InGe2 (C2/m) / HISS / average volume per atom 21 A^3/atom
HfSn3SSe7 (P3m1), (0001) biaxial strain, ε = +2.4% / rVV10 / average volume per atom 27 A^3/atom
PtGe (P4/nmm) / PBEsol / average volume per atom 16 A^3/atom; vs experimental value: PtGe (Pnma): volume = 16.08 Å³/atom (diffraction)
Ru2PtNi (Cmmm), (100) biaxial strain, ε = +2.4% / HSE06 / average volume per atom 13 A^3/atom
In3GaP3Sb (R3m) / MACE-MPA-0 (machine-learned potential) / average volume per atom 27 A^3/atom
V2MoCr (Fm-3m) / AM05 / average volume per atom 13 A^3/atom
Sn3Si2Ge (Imm2) / LDA / average volume per atom 26 A^3/atom
Ag2HgGeTe4 (I-42m) / r²SCAN / average volume per atom 32 A^3/atom
ZrTeHBr (R3m) / HSE06+D3(BJ) / average volume per atom 20 A^3/atom
BaZnO2 (Cmcm), -0.5% biaxial strain in the (001) plane / HSE06 / average volume per atom 15 A^3/atom; vs experimental value: unstrained BaZnO2 (P3121): volume = 17.00 Å³/atom (diffraction)
TiIrAl2 (Cmmm) / PET-OMat-S (machine-learned potential) / average volume per atom 15 A^3/atom
Sc3MgO (Pm-3m) / LDA / average volume per atom 17 A^3/atom
Rb2Au2SeS (Amm2) / PET-OMat-S (machine-learned potential) / average volume per atom 34 A^3/atom
PdFeOTe (P4/nmm) / HSE06 (remark: doubtful: it relaxed to a cell whose proportions differ from the given one's by over 8%) / average volume per atom 17 A^3/atom
γ-InSe (R3m), at 6 GPa / r2SCAN+D3(BJ) / average volume per atom 26 A^3/atom
NaInTe2 (P-4m2) / PET-MAD-S 1.6 (machine-learned potential) / average volume per atom 38 A^3/atom; vs experimental value: NaInTe2 (I4/mcm): volume = 31.53 Å³/atom (diffraction)